Simulation summary

Crystal	Space group	Case	Method	Result	lab value
Pd2PtNiSi4	Amm2	-	r²SCAN	volume 13.6 Å³/atom	-
Ni2GeO4	Fd-3m	-	GGA-PBEsol	onset of strong absorption (10 per μm) 1.166 eV; reflectance at 589 nm 18.42 %; refractive index at 589 nm 2.259; extinction coefficient at 589 nm 0.675; refractive index at 193 nm 1.511; extinction coefficient at 193 nm 0.959	-
CsIBr6	P-1	starting from the P1 structure	DD-r2SCANH	computed smallest direct gap 3.552 eV	-
Zr4N	Pm-3m	-	HSE	volume 18.8 Å³/atom	-
CaMgTi4O8	Amm2	-	MACE-MPA-0 (machine-learned potential)	energy of formation -3.02 eV/atom	-
Cd3SeTe2	P-3m1	-	BLYP	density of states within about 0.2 eV of the Fermi level 0.465 states/eV per atom	-
SnCdSeTe	P63mc	-	AK13	hole mass (harmonic mean over directions) 0.495 m_e	-
Hg4SSe2Te	P-4m2	-	Stillinger-Weber (force field)	volume 28.6 Å³/atom	-
SmMn2Sn2	I4/mmm	at the lattice parameters of SmMn2Ge2	GGA-PBEsol	density of states within about 0.2 eV of the Fermi level 2.197 states/eV per atom; spin polarisation near the Fermi level 65.09 %; largest spin moment on one atom 5.409 μB	-
Co4Ni3Cu	P2/m	-1% uniaxial strain along [010]	PBEsol+DMFT	computed band gap 0.00 eV	-
Mg3Hg5S8	R3m	-	r²SCAN	volume 24.8 Å³/atom	-
beta-V2O5	P21/m	+3% [010] uniaxial strain	HSE06+D3(BJ)	computed smallest direct gap 3.033 eV	unstrained V2O5 (Pmmn): smallest direct gap = 2.3 eV (powder, diffuse reflectance)
Ru2MoCrN4	P-6m2	-	r²SCAN	density 8.980 g/cm³; mean distance to the nearest neighbour 2.080 Å; lattice constant a 2.812 Å; lattice constant c 10.97 Å; mean distance from the Ru site to its 6 nearest neighbours 2.188 Å	-
Ce2AgAuSn2	P3m1	-	MACE-MPA-0 (machine-learned potential)	lowest optical phonon at the zone centre (negative if imaginary) 70.09 cm⁻¹	-
SnPb3	Pmmn	-	HSE	density of states within about 0.2 eV of the Fermi level 0.174 states/eV per atom	-
MnNi6Ga	P4/mmm	-2.4% uniaxial strain along [001]	GGA-PBEsol	energy relative to the unstrained cell 2.871 meV/atom; uniaxial stress, positive in tension -3.365 GPa	-